First-principles data

* Ru₄PrP₁₂ in Im3̄: BLYP ΔH_f -0.53 eV atom⁻¹
* alpha-BeCl₂ in Ibam, lattice parameters and atomic positions from r2SCAN+rVV10: diffusion Monte Carlo energy required to separate the solid into free neutral atoms 3.70 eV atom⁻¹ [measured: BeCl2 (phase not stated): cohesive energy = 258.9 kcal/mol]
* cubic NaClO₃: HSE06+D3 isotropic modulus of rigidity 16.6 GPa, polycrystalline elastic modulus E 42.5 GPa, Poisson's ratio (polycrystalline average) 0.277, elastic tensor component C11 61.1 GPa, elastic tensor component C12 17.1 GPa, elastic tensor component C13 17.1 GPa [measured: shear modulus = 13.8 GPa (cubic, 298 K, Hill average of single-crystal constants, ultrasonic pulse), Poisson's ratio = 0.271 (cubic, 298 K, Hill average of single-crystal constants, ultrasonic pulse), C11 = 50.9 GPa (cubic, single crystal), C12 = 14.1 GPa (single crystal, 293 K, ultrasonic)]
* stolzite (WPbO₄): HSE06 hybrid DFT a-axis length 5.500 Å, length of lattice vector c 12.116 Å [measured: a = 5.46, c = 12.002 Å (1 K, diffraction)]
* InCdCsTe₃ in C2/c: vdW-DF3-opt2 theoretical direct gap E_g^dir 1.17 eV [measured: band gap = 1.78 eV (direct)]
* Pt₃Tm in Pm3̄m: r2SCAN+rVV10 average volume per atom 16.4 A^3/atom [measured: volume = 16.48 Å³/atom (diffraction)]
* T′-CuNd₂O₄ in I4/mmm: HSE06 hybrid DFT static ε_r 16.7 [measured: static permittivity = 19.3 (single crystal, in the basal plane, 300 K, infrared reflectance)]
* cubic Mg₂Ge: B3LYP isotropic modulus of rigidity 46.6 GPa, polycrystalline elastic modulus E 108 GPa, Poisson's ratio (polycrystalline average) 0.155, elastic tensor component C11 117 GPa, elastic tensor component C12 19.3 GPa, elastic tensor component C13 19.3 GPa [measured: shear modulus = 46.8 GPa (Voigt average from measured stiffnesses), C11 = 117.9 GPa (sound velocities), C12 = 23 GPa (sound velocities)]
* GdIn3 in Pm-3m: r2SCAN+D3 (remark: in its own antiferromagnetic order) net magnetization 0.00 μB/atom
* CoLaGe₃ in I4mm: PBE0 local spin moment on Co 0.00 Bohr magnetons
* K2S in Fm-3m, on the r2SCAN+rVV10 structure: DD-RSH-CAM theoretical direct gap E_g^dir 5.10 eV
* AgTaO3 in R3c: HSEsol ΔH_f -2.14 eV atom⁻¹
* hcp Ho: rev-vdW-DF2 (remark: 4f moments left out) local spin moment on Ho 0.00 Bohr magnetons [measured: ordered moment = 10 μB (hcp, for Ho, approximate)]
* tetragonal AuCsBr₃ perovskite: MS2 theoretical direct gap E_g^dir 0.68 eV [measured: band gap = 1.6 eV (optical measurement)]
* Cu₃Ba₄Ge₂₀ in Pm3̄n: DFT (PBEsol) average volume per atom 22.2 A^3/atom [measured: volume = 22.53 Å³/atom (diffraction)]
* ZrS₃ in P2₁/m: BEEF-vdW average volume per atom 22.5 A^3/atom
* triclinic Mo₂Ag₂O₇: HSEsol static ε_r 16.4 [measured: static permittivity = 13.3 (ceramic, microwave, sintered at 460 C)]
* tetragonal Pb₂CsBr₅: revPBE theoretical direct gap E_g^dir 3.13 eV
* Nd2Zr2O7 in Fd-3m: LAK v_L 6.90 km s⁻¹, transverse acoustic velocity 3.87 km s⁻¹, θ_D 528 K [measured: Debye temperature = 514 K (pyrochlore, powder, calorimetric, heat capacity)]
* FeB-type TiB: rVV10 ΔH_f -0.78 eV atom⁻¹ [measured: formation enthalpy = -167.2 kJ/mol (SHS calorimetry)]
* magnesite (MgCO₃) in R3̄c: r2SCAN+D3, Reuss's bound, as under hydrostatic pressure incompressibility 116 GPa [measured: bulk modulus = 108 GPa (calcite-type rhombohedral, 300 K, powder XRD in diamond-anvil cell)]
* cochromite (Cr₂CoO₄): LAK net magnetization 0.43 μB/atom [measured: saturation moment per atom = 0.0257 μB (spinel)]
* zinc-blende ZnS in F4̄3m: B3LYP ε_∞ 5.21 [measured: electronic permittivity = 5.105 (zincblende, polycrystal, CVD multispectral grade, high-frequency limit)]
* cubic UN: OFR2 net magnetization 0.61 μB/atom
* monticellite (CaMgSiO4) in Pnma: revTPSS isotropic modulus of rigidity 55.8 GPa, polycrystalline elastic modulus E 142 GPa, Poisson's ratio (polycrystalline average) 0.273, elastic tensor component C11 148 GPa, elastic tensor component C12 74.3 GPa, elastic tensor component C13 57.9 GPa [measured: shear modulus = 55.2 GPa (monticellite (olivine), single crystal, 298 K, isotropic average)]
* PdErSb in F4̄3m: r2SCAN meta-GGA average volume per atom 23.1 A^3/atom
* A15 Cr₃Si: rVV10 average volume per atom 11.6 A^3/atom [measured: volume = 11.81 Å³/atom (diffraction)]
* zinc-blende BeS in F4̄3m: rVV10 ΔH_f -1.14 eV atom⁻¹ [measured: formation enthalpy = -55.8 kcal/mol (298 K)]
* Cr2GeC MAX phase in P63/mmc: r2SCAN+rVV10 average volume per atom 11.6 A^3/atom
* rock-salt AgBr in Fm-3m: HSE06+D3 θ_D 154 K [measured: Debye temperature = 140 K (calorimetric, fit at T near theta/2)]
* Ca10Ge16B6O51 in Pba2, on the r2SCAN structure: G0W0@r2SCAN theoretical band gap E_g 6.13 eV
* CsCl-type CsI in Pm3̄m, lattice parameters and atomic positions from r2SCAN+rVV10: r2SCAN0 theoretical band gap E_g 6.05 eV [measured: band gap = 6.1 eV (CsCl type)]